{"formula": "hexagonal perovskite rubidium magnesium hydride", "xc": "DFT-r2SCAN", "net magnetic moment [μB per atom]": 0.00}
{"formula": "K2Ge2O3", "sg": "I213, no. 199", "xc": "r2SCAN+rVV10", "formation energy [eV per atom]": -1.64}
{"formula": "Ti3Ru3AsP2", "sg": "Pnma", "case": "(121) surface", "xc": "r2SCAN+rVV10", "surface energy [J/m²]": 2.21}
{"formula": "SrRu2O6 (10-12)", "sg": "P-31m, no. 162", "xc": "DFT-r2SCAN", "surface energy [J/m²]": 0.94}
{"formula": "(H3O)NO3 (hydronium nitrate)", "sg": "R-3, no. 148", "xc": "DFT-HSE06", "calculated band gap [eV]": 5.57}
{"formula": "ThOs4As10P2", "sg": "C2/m, no. 12", "xc": "DFT-PBEsol", "net magnetic moment [μB per atom]": 0.00}
{"formula": "RaSn", "sg": "Cmcm, no. 63", "xc": "DFT-r2SCAN", "formation energy [eV per atom]": -0.71}
{"formula": "KVMo2Se6", "sg": "P-62m, no. 189", "case": "temperature: 300, mass of: K, mass: 133.0", "xc": "Boltzmann equation in r2SCAN, with K's mass set to 133", "share of the lattice thermal conductivity that is tunnelling between modes at 300 K by the Boltzmann equation in r2SCAN, with one element's mass changed [%]": 3.09, "share of the heat-carrying phonons' scattering that is by four-phonon collisions at 300 K by the Boltzmann equation in r2SCAN, with one element's mass changed [%]": 11.9, "free path beyond which half of the heat is carried at 300 K by the Boltzmann equation in r2SCAN, with one element's mass changed [nm]": 26.5, "lattice thermal conductivity along a at 300 K by the Boltzmann equation in r2SCAN, with one element's mass changed [W/(m K)]": 7.87, "lattice thermal conductivity along b at 300 K by the Boltzmann equation in r2SCAN, with one element's mass changed [W/(m K)]": 7.87, "lattice thermal conductivity along c at 300 K by the Boltzmann equation in r2SCAN, with one element's mass changed [W/(m K)]": 0.65}
{"formula": "Co3Pt4O8Cl6", "sg": "P-3, no. 147", "xc": "r2SCAN+U+rVV10", "density [g/cm³]": 6.23, "energy above competing phases [meV/atom]": 78}
{"formula": "Cs2NdIO6", "sg": "Fm-3m, no. 225", "xc": "r2SCAN+rVV10", "density [g/cm³]": 6.58, "energy above competing phases [meV/atom]": 34}
{"formula": "CaAl2C2", "sg": "P-3m1, no. 164", "xc": "DFT-r2SCAN", "formation energy [eV per atom]": -0.36}
{"formula": "Bi2GeTe4", "sg": "R-3m, no. 166", "measured": "density = 7.512 g/cm³ (trigonal, X-ray density)", "xc": "r2SCAN+rVV10", "density [g/cm³]": 7.31, "energy above competing phases [meV/atom]": 22, "cohesive energy [eV/atom]": 2.93}
{"formula": "Ta2VRe2", "sg": "Cmcm, no. 63", "xc": "the Boltzmann equation for a metal (r2SCAN, scaled by Ziman's formula, with PBEsol's spin-orbit correction)", "phonon-limited resistivity at 77 K by Ziman's formula in r2SCAN, with any correction for spin-orbit coupling [μΩ cm]": 0.67}
{"formula": "LiBi2", "sg": "Pnnm, no. 58", "xc": "DFT-r2SCAN", "formation energy [eV per atom]": -0.14}
{"formula": "CuAlTe2 (copper aluminum telluride)", "sg": "R3m, no. 160", "xc": "r2SCAN+rVV10", "formation energy [eV per atom]": -0.30}
{"formula": "MnCo7", "sg": "Fm-3m, no. 225", "xc": "DFT-r2SCAN", "volume [Å³ per atom]": 11.2}
{"formula": "Ag4CdSi2Te7", "sg": "C2, no. 5", "xc": "DFT-r2SCAN", "formation energy [eV per atom]": -0.17}
{"formula": "rock-salt cobalt monoxide", "sg": "Fm-3m, no. 225", "measured": "volume = 9.65 Å³/atom (diffraction)", "xc": "a learned potential, at 300 K with vibrations, on a structure that the potential relaxed and DFT didn't", "volume at 300 K with vibrations by a learned potential [Å³ per atom]": 9.64}
{"formula": "SrCaYInTe4", "sg": "P2/m, no. 10", "case": "temperature: 300", "xc": "DFT-r2SCAN", "lattice thermal conductivity along c at 300 K by the Boltzmann equation in r2SCAN [W/(m K)]": 1.69}
{"formula": "Sr4SiBi4", "sg": "P-43n", "xc": "r2SCAN+rVV10", "net magnetic moment [μB per atom]": 0.00}
{"formula": "VCrAlB2", "sg": "Cmcm, no. 63", "xc": "DFT-PBEsol", "volume [Å³ per atom]": 9.6}
{"formula": "SnMoO2S2", "sg": "P3m1, no. 156", "xc": "r2SCAN+rVV10", "density [g/cm³]": 5.51, "energy above competing phases [meV/atom]": 116, "cohesive energy [eV/atom]": 4.88}
{"formula": "Hf2ON2", "sg": "P1, no. 1", "xc": "DFT-r2SCAN", "electronic permittivity by r2SCAN": 6.48}
{"formula": "Cs2ZnTe2", "sg": "Ibam", "case": "temperature: 300", "xc": "DFT-r2SCAN", "lattice thermal conductivity along c at 300 K by the Boltzmann equation in r2SCAN [W/(m K)]": 1.22}